ordered Sn$_{0.5}$Ge$_{0.5}$O (Pc) by HSE06 -> theoretical E$_{g}$ (direct) 2.865 eV, median optical transition energy E$_{med}$ 5.603 eV
sodium aluminum arsenide Na$_{2}$Al$_{2}$As$_{3}$ (P2$_{1}$/c), +1.2% biaxial strain in the (010) plane by HSE06 -> theoretical E$_{g}$ (direct) 1.895 eV, E$_{strain}$ 1.579 meV per atom, ⟨σ$_{∥}$⟩ (tension positive) 0.895 GPa
CBr$_{3}$F$_{3}$Si (C2/m), on the lattice of CCl3F3Si by r2SCAN+D3(BJ) -> theoretical E$_{g}$ (direct) 4.922 eV
CdGa$_{4}$As$_{4}$Se (Cm), on the lattice of CdGa4P4Se by SCAN+rVV10 -> theoretical E$_{g}$ (direct) 1.083 eV
Sr$_{4}$Ag$_{4}$AsPBi$_{2}$ (P3m1) by M05-2X (remark: doubtful) -> theoretical E$_{g}$ (direct) 2.183 eV
BaCrO4 (I41/a), -1.5% uniaxial strain along [100], other dimensions held by HSE06 -> theoretical E$_{g}$ (direct) 3.959 eV; vs measured: unstrained BaCrO4 (Pnma): band gap = 2.63 eV
magnesium cadmium telluride MgCd$_{2}$Te$_{3}$ (Cc) by EV93 -> theoretical E$_{g}$ (direct) 1.823 eV
famatinite-type In$_{0.75}$Ga$_{0.25}$As, +3% uniaxial strain along [001] by HSE06 -> theoretical E$_{g}$ (direct) 0.406 eV; vs measured: unstrained In0.75Ga0.25As (alloy, F-43m): band gap = 0.57 eV (12 K, band-to-band photoluminescence peak)
Cs$_{2}$HfBr$_{5}$I (I4mm) by sX-LDA -> theoretical E$_{g}$ (direct) 3.346 eV
Sr$_{2}$LuAsO$_{6}$ (C2/m), on the lattice of Sr2LuSbO6 by HSEsol -> theoretical E$_{g}$ (direct) 4.357 eV
lanthanum bismuth oxide LaBiO$_{3}$ (C2/m) by DD-RSH-CAM -> theoretical E$_{g}$ (direct) 4.612 eV
Hf3TeS5 (P31m) by mTASK -> theoretical E$_{g}$ (direct) 2.128 eV
InAl11O17 (P63/mmc), -1% biaxial strain in the (10-10) plane by PBEsol -> theoretical E$_{g}$ (direct) 3.849 eV
ordered HgTe$_{0.5}$S$_{0.5}$ (P1), +2.4% uniaxial strain along [100] by HSE06 -> theoretical E$_{g}$ (direct) 1.427 eV
NaNCO (R3m), +1.2% biaxial strain in the (0001) plane by HSE06 -> theoretical E$_{g}$ (direct) 6.036 eV
NaAgS (Cmme) by DD-r2SCANH -> theoretical E$_{g}$ (direct) 4.151 eV